Computed values

With DFT-PBEsol, we obtain for BiSbGa₂O₆ (space group Cm) (remark: doubtful: the cell and its end members may not have kept one structure) an excess enthalpy over a mechanical mixture of Cm BiGaO₃ and Cm SbGaO₃ of 4.849 meV atom⁻¹.
With hybrid DFT (HSE06), we obtain for rubidium on the barium site (Rb(Ba)) in BaPtPdAl₂ (space group Cmme) (site fraction 1/6) a density of states N(E) averaged over approximately E_F ± 0.4 eV of 0.463 states/eV per atom.
With DFT (r2SCAN), we obtain for MgPb₄S₄Se (space group Imm2) a formation energy from the elements of -0.82 eV atom⁻¹.
With DFT (r2SCAN), we obtain for ordered PtTe₀.₅Se₁.₅ (space group Pmc2₁) (remark: doubtful: it includes the strain energy of another functional's geometry) a formation energy from the elements of -0.36 eV atom⁻¹.
Calculations on the (10-11) surface of Ca4Ga2Al (space group R-3m) (8.7 Å film) with PBEsol+D3(BJ) yield a density of states N(E) averaged over approximately E_F ± 0.2 eV of 1.226 states/eV per atom.
Calculations on a neutral mercury-site vacancy (V(Hg)) (site 4 of 4) in Mg₂CdHg₄Te₇ (space group R3m) (pure-element reservoirs, 42-atom supercell) with PET-OMAD-S (machine-learned potential) yield an E_f of 1.77 eV.
Calculations on silver on the iridium site (Ag(Ir)) in Nb₆IrNi (space group Pm3̄) (site fraction 1/4) with DFT-PBEsol yield a ΔE_sub of 2.65 eV.
With HSEsol, we obtain for Al₂Mo₅ (space group R3̄m) a theoretical band gap of 0.00 eV.
With PET-OMat-S (machine-learned potential), we obtain for a neutral native copper interstitial (Cuᵢ) in SrCuCrS₃ (space group P2₁/m) (pure-element reservoirs, 24-atom supercell) an E_f of 1.29 eV.
Calculations on carbon on the nitrogen site (C(N)) in alpha-Zr₂N₂S (site fraction 1/12) with hybrid DFT (HSE06) (remark: doubtful: the k-mesh, or the interpolation on it, may be too coarse) yield a theoretical widest gap in the density of states around E_F of 0.963 eV. Measurements on Zr2N2S (P63/mmc) find an optical gap of 2.9 eV (film, nanostructure, 99 nm, ellipsometry).
With MACE-MPA-0 (machine-learned potential), we obtain for the Sc₄ZrRh₅(110) surface (space group P4/mmm) (9.0-Å-thick slab) an E_surf of 1.46 J/m^2.
With DFT (r2SCAN), we obtain for neutral helium at an interstitial site (Heᵢ) in NiAu₄Ag (space group P4/mmm) (pure-element reservoirs, 24-atom supercell) an E_f of 3.51 eV.